SevenNet-l3i5 (machine-learned potential) gives AlPdCaSi₂ (I-4m2) a volume of 18 Å³/atom.
AM05 gives LuAsTe (P4/nmm) a volume of 23 Å³/atom.
r2SCAN meta-GGA predicts that KCs₂OI (P4/mmm) has a volume of 37 Å³/atom.
rigid-ion Morse (force field) predicts that MgZn2O3 (I-4m2) (+2% biaxial strain in the (001) plane) has a volume of 12 Å³/atom.
PET-MAD-S 1.6 (machine-learned potential) gives Pd₂TiMg (Immm) a volume of 16 Å³/atom.
r2SCAN+D4+SOC predicts that In4BSb5 (Imm2) (+0.5% biaxial strain in the (001) plane) has a volume of 31 Å³/atom.
r2SCAN meta-GGA gives TiGeO₄ (Cmmm) a volume of 10 Å³/atom.
DFT (PBEsol) predicts that InZnAgZr (Cmm2) has a volume of 18 Å³/atom.
PET-OMat-S (machine-learned potential) gives In₂Au₃Ni (P-3m1) a volume of 18 Å³/atom.
DFT (PBEsol) predicts that AlB2-type MgB₂ has a volume of 9 Å³/atom. When it is measured, the volume is 9.68 Å³/atom (diffraction).
DFT (PBEsol) predicts that Ni₂Ti (Fd-3m) has a volume of 12 Å³/atom.
r2SCANh gives LiNaKAsS₄ (I-4) a volume of 24 Å³/atom.
DFT (PBEsol) predicts that AgIrTi₄ (P4/mmm) (under an applied pressure of 2 GPa) has a volume of 16 Å³/atom.
r2SCAN meta-GGA gives GeSi₂ (I-4m2) a volume of 21 Å³/atom.
r2SCAN+SOC predicts that Rb4Br2IClF4 (Amm2) has a volume of 27 Å³/atom.
HSE06 hybrid DFT predicts that TaLi₃SSe₃ (R3m) has a volume of 30 Å³/atom.
HSE06+D3(BJ) gives V₂Te (P4/nmm) a volume of 16 Å³/atom.
rVV10 gives AsSeI (P2₁/m) a volume of 31 Å³/atom. Experimentally, AsSeI (P21/c) has a volume of 30.09 Å³/atom (diffraction).
r2SCAN meta-GGA predicts that Ga7AlAs7P (R3m) has a volume of 22 Å³/atom.
DFT-LDA predicts that PdPt (I4₁/amd) has a volume of 14 Å³/atom.
r2SCAN meta-GGA gives BiCa₂Sb₂ (Immm) (biaxially strained by +2.4% in the (100) plane) a volume of 31 Å³/atom.
PET-OMat-S (machine-learned potential) predicts that Ta₂O₅ (Pmmn) (under an applied pressure of 20 GPa) has a volume of 13 Å³/atom. When Ta2O5 (Pmmm) at ambient pressure is measured, the volume is 12.73 Å³/atom (diffraction).
DFT (PBEsol) gives MgO (P4₂/mnm) a volume of 12 Å³/atom. When MgO (Fm-3m) is measured, the volume is 9.34 Å³/atom (diffraction).
DFT (PBEsol) predicts that Pb2O3 (P21/c) (at 12 GPa) has a volume of 14 Å³/atom. When Pb2O3 (P21/c) at ambient pressure is measured, the volume is 15.28 Å³/atom (diffraction).